Within LDA, trigonal intermetallic MnFeNi in P3m1 is found to have a near-Fermi-level density of states (DOS, window half-width ≈ 0.2 eV) of 1.332 states/eV per atom and a mean Fermi velocity ⟨vF⟩ of 2.751 10⁵ m/s.
A (101) film of GeO2 (about 7 Å thick, with S for the outermost O) was studied in LAK, where its IP equals 6.63 eV.
The (11-20) surface plane of trigonal indium gallium arsenide InGaAs2 in P3m1 (10.3 Å film) was studied in GGA-PBEsol, where its IP equals 5.01 eV.
Within revPBE, Bi on the Ti site in tetragonal zirconium titanium oxide ZrTiO4 in I-4m2 (1 in 5) (remark: doubtful) is found to have a calculated largest spacing between adjacent energy levels near the Fermi level of 1.254 eV. Experimentally, undoped ZrTiO4 (alloy, Pbcn) has a band gap of 3.65 eV (diffuse reflectance at room temperature).
Li6Cl4IBr in Cmmm was studied in LDA, where its mean atomic volume equals 18.0 A^3/atom.
The (100) surface plane of tetragonal cobalt zirconium silicide Co2ZrSi2 in I4/mmm (5.6 Å film) was studied in GGA-PBE, where its work function φ equals 4.49 eV.
Within PET-OMat-S (machine-learned potential), marcasite-type FeP2 is found to have a formation energy per atom of -0.57 eV/atom. Experimentally, it has a formation enthalpy of -46 kcal/mol (298 K).
Within LDA, a neutral Si-on-Pb antisite in PbSi2C3 in P63mc (36-atom cell, from the pure elements) (remark: doubtful: it includes the strain energy of another functional's geometry) is found to have a defect formation enthalpy ΔHf of -4.36 eV.
The (100) surface of CoWP in Pnma (8.7 Å film) was studied in PET-OMAD-S (machine-learned potential), where its surface energy equals 3.03 J/m2.
Within LAK, a neutral Mg vacancy defect in magnesium oxide MgO (54-atom cell) is found to have a total spin magnetic moment of the cell of 2 μ_B and a largest local spin magnetic moment μ_spin of 0.187 μ_B.
Li5TiNAs2 in P4/mmm was studied in LDA, where its near-Fermi-level density of states (DOS, window half-width ≈ 0.4 eV) equals 0.186 states/eV per atom.
Within GGA-PBE, Au substituting for Cu (site 1 of 3) in AgCu5Sn2 in Amm2 (20% Au) is found to have a near-Fermi-level density of states (DOS, window half-width ≈ 0.4 eV) of 0.267 states/eV per atom.